GeCdZn$_{5}$Se$_{7}$ [#160]
functional: DFT-LDA
average electron effective mass: 0.15 m0

A15 V$_{3}$Sn
functional: GAM
mean atomic volume: 15.2 Å³ per atom
experiment: volume = 15.44 Å³/atom (diffraction)

HfNb$_{3}$CN$_{3}$ [#38]
functional: HSE06 hybrid DFT
calculated band gap E$_{g}$: 0.00 eV

Li$_{4}$AuCl$_{3}$ [#221]
functional: EV93
calculated band gap E$_{g}$: 3.92 eV

InAlGa2TeSe3 [#8]
functional: DD-r²SCANH
calculated band gap E$_{g}$: 1.78 eV

SrRh2As2 [I4/mmm], +3.6% uniaxial strain along [001]
functional: r2SCAN meta-GGA
near-Fermi-level density of states (DOS, window half-width ≈ 0.2 eV): 0.538 states/eV per atom
strain energy: 4.138 meV atom⁻¹
σ$_{uniaxial}$ (tensile > 0): 2.117 GPa

LaYO3 [P3m1], -2.25% biaxial strain in the (0001) plane, other dimensions held
functional: r2SCAN meta-GGA
average nearest-neighbour interatomic distance: 2.302 Å
d$_{min}$(O–first shell): 2.199 Å
maximum distance from O to its first-shell neighbors: 3.108 Å

RbKAu$_{2}$SeS [#38], -0.5% biaxial strain parallel to (001)
functional: HSE06 hybrid DFT
calculated band gap E$_{g}$: 2.83 eV